First-principles data

compound & space group & system & theory & remark & result & lab value \\
\hline
monoclinic C5H10N2Te2 & C2/c & - & LDA & - & mh* (harmonic average over directions) 1.011 mₑ & - \\
orthorhombic InAg2AsS4 & Ama2 & - & r2SCAN & - & density 4.571 g/cm³; mean NN distance 2.407 angstrom; cell length a 7.785 angstrom; b 8.085 angstrom; cell parameter along the c axis 12.32 angstrom & - \\
Ni2In-type SrF2 & - & 3 GPa & LDA & - & mean atomic volume 13 Å³/atom & SrF2 (Fm-3m) at ambient pressure: volume = 16.26 Å³/atom (diffraction) \\
orthorhombic LaBaNSe & Pca21 & - & GW (G0W0@PBEsol) & - & calculated Eg^dir 1.721 eV & - \\
triclinic Ti10ON & P-1 & +1% [001] uniaxial strain & r2SCAN & - & d_max from Ti to its first coordination shell 2.093 angstrom; mean transverse normal strain -0.300 % & - \\
trigonal GaSrSiH & P3m1 & under biaxial strain of -1.2% in the (10-10) plane & MS2 & - & mean atomic volume 18 Å³/atom & unstrained GaSrSiH (P3m1): volume = 19.00 Å³/atom (diffraction) \\
tetragonal Au2AsPO8 & P-4 & - & vdW-DF-cx & - & mh* (harmonic average over directions) 2.656 mₑ & - \\
tetragonal Sn2Mn2U & I4/mmm & - & PBEsol & not the ground state & degree of spin polarisation around EF 54.68 %; GH 25.52 GPa; VRH-averaged elastic modulus E 70.28 GPa; C11 109.0 GPa; C12 104.0 GPa; C13 74.83 GPa & - \\
tetragonal RuHf3Ba4O12 & P4/mmm & - & BEEF-vdW & - & density of electronic states g(E) within roughly 0.4 eV on either side of the Fermi level 0.142 states/eV per atom; degree of spin polarisation around EF -34.64 %; largest local spin magnetic moment μ_spin 1.507 μB & - \\
orthorhombic Mg2Sn3Se2Te3 & Immm & under biaxial strain of -0.75% in the (001) plane & r2SCAN & - & calculated bandgap energy 0.4 eV & - \\
monoclinic BaTeCl6 & C2 & - & PET-MAD-S 1.6 (machine-learned potential) & - & frequency of the lowest Γ-point optical mode (negative values denote imaginary frequencies) 18.23 cm⁻¹ & - \\
orthorhombic ZrCaO3 & - & +0.8% [010] uniaxial strain & HSE06 & - & calculated bandgap energy 5.6 eV & - \\
monoclinic C6N4 & P21/c & under biaxial strain of -0.8% in the (010) plane & MVS & doubtful & mh* (harmonic average over directions) 2.018 mₑ & - \\
monoclinic Ga2InAg3Se6 & C2/m & - & vdW-DF & - & density of electronic states g(E) within roughly 0.4 eV on either side of the Fermi level 0.334 states/eV per atom & - \\
CsNbCl6 & F-43m & - & HSE06 & - & bulk modulus 4 GPa & - \\
Fe6GaIn & P4/mmm & - & HSE12s & doubtful: it relaxed to a cell whose proportions differ from the given one's by over 8% & magnetization M 2.3 μB/atom & - \\
rhombohedral ZnRu4Ta3 & R-3m & - & r2SCAN & - & bulk modulus 259 GPa & - \\
W5Nb & P4/mmm & - & PET-MAD-S 1.6 (machine-learned potential) & - & enthalpy of formation 0.0 eV per atom & - \\
orthorhombic PdAg2Ba & Cmcm & under biaxial strain of +0.8% in the (100) plane & PET-MAD-S 1.6 (machine-learned potential) & - & total energy per atom referenced to zero strain 0.529 meV per atom; average in-plane stress (tensile positive) 0.436 GPa & - \\
rhombohedral Cd4MgS4Te & R3m & - & AM05 & doubtful: the gap is so narrow that the bands may be crossed or inverted & calculated Eg^dir 0.039 eV & - \\
PbS & R3m & - & HISS & - & calculated bandgap energy 2.2 eV & PbS (NaCl type, Fm-3m): band gap = 0.42 eV \\
trigonal MoTaSnS6 & P3m1 & 1.5 GPa & r2SCAN+rVV10 & - & cell length a 3.420 angstrom; cell parameter along the c axis 17.23 angstrom; density 5.593 g/cm³; mean NN distance 2.476 angstrom; shortest S–X distance (X in the first shell) 2.445 angstrom; d_max from S to its first coordination shell 2.508 angstrom & - \\
orthorhombic CH2ClI & Pna21 & under biaxial strain of -1% in the (001) plane & r2SCAN+D3(BJ) & - & cell length a 7.926 angstrom; b 4.601 angstrom; cell parameter along the c axis 21.50 angstrom; density 2.989 g/cm³; mean NN distance 1.435 angstrom; shortest Cl–X distance (X in the first shell) 1.767 angstrom & CH2ClI (Pna21): a = 7.967, b = 4.87, c = 21.351 Å (180 K, diffraction, on the paper's own axes) \\
orthorhombic GaAgAu4 & Cmmm & - & PBEsol & - & density of electronic states g(E) within roughly 0.2 eV on either side of the Fermi level 0.273 states/eV per atom & - \\